DFT results

scheelite-type NaO4I (I41/a), at 3 GPa / DFT-PBE / cell volume per atom 13.7 Å³/atom; vs expt.: NaO4I (I41/a) at ambient pressure: volume = 14.18 Å³/atom (diffraction)
monoclinic In2Ga3N5 (#5) / DFT-PBE / lowest Γ-point phonon frequency excluding acoustic modes (imaginary reported as negative) 134.6 cm-1